DFT results

PBE0 gives RbUO3 [Pm-3m] a highest spin moment of any atom of 1.070 Bohr magnetons. Experimentally, it has an ordered moment of 0.2 μB (for U, low-temperature neutron powder diffraction).

DFT-PBEsol gives Zr2TiGa2 [P4/mbm, tetragonal] an average volume per atom of 18.4 Å³ per atom.

HSEsol gives a Hg2SiS4(1 0 0) slab [I-42m, tetragonal] (d_slab = 8.7 Å) a calculated band-gap energy of 2.77 eV.

DFT-PBEsol predicts that a KIrS2(11-20) slab [P-3m1, trigonal] (d_slab = 11.0 Å) has an ionization energy of 3.41 eV.

vdW-DF3-opt1 gives Zr5NiPt2 [P-4m2] (remark: doubtful: it includes the strain energy of another functional's geometry) an alloy formation enthalpy from the P-4m2 parent compounds Zr5Pt3 and Zr5Ni3 of -11.80 meV per atom.

r2SCAN+rVV10 predicts that a WMoC2(1 0 0) slab [Imm2, orthorhombic] (d_slab = 5.8 Å) has a workfunction of 4.60 eV.

B3LYP+SOC predicts that Hg_Se⁰ (site 2 of 3) in Hg2Zn3Se5 [Cm, monoclinic] (30-site supercell) has a calculated widest gap in the density of states around EF of 1.325 eV and a calculated occupied-unoccupied gap of 1.325 eV.

DFT (LDA) gives Si_Ga (site 3 of 4) in Ga4SeS3 [P-6m2, hexagonal] (1-in-32 replacement) (remark: doubtful: it includes the strain energy of another functional's geometry) a substitutional energy of 1.50 eV.

DFT (LDA) gives a neutral Al vacancy (next to 2 Al and 10 Ni) in Ni7Al3 [C2/m] (30-atom cell, Ni-rich) (remark: doubtful: it includes the strain energy of another functional's geometry) a defect formation energy of 1.91 eV.

DFT-r2SCAN gives the (110) surface of ZrAuIn [F-43m] (15.9 Å film) a workfunction of 4.11 eV.

r2SCAN+SOC predicts that W_Hf (15-fold site) in Hf3AlN [Cmcm, orthorhombic] (1-in-18 replacement) (remark: doubtful: it includes the strain energy of another functional's geometry) has a substitutional energy of 1.65 eV.

PET-OMAD-S (machine-learned potential) predicts that v_Pt⁰ in Ru2PtGa3 [P4/mmm, tetragonal] (vs. pure elements, 24 atoms/cell) has a defect formation energy of 1.15 eV.

HISS gives P_S (5-fold site) in RhCo8S8 [I4/mmm, tetragonal] (1-in-16 replacement) a density of electronic states g(E) within roughly 0.4 eV on either side of the Fermi level of 0.124 states/eV per atom.

WC gives the (100) surface of SrCa2Pd2 [P4/mbm] (15.8 Å film) (remark: doubtful: it includes the strain energy of another functional's geometry) an E_surf of 0.84 J/m2.

MS-B86bl predicts that a BaMgBiH(1 0 0) slab [P4/nmm, tetragonal] (d_slab = 9.4 Å) has an ionization energy of 3.18 eV.

DFT-PBEsol gives AgIn4Bi [Pm, monoclinic] a compression modulus of 49 GPa.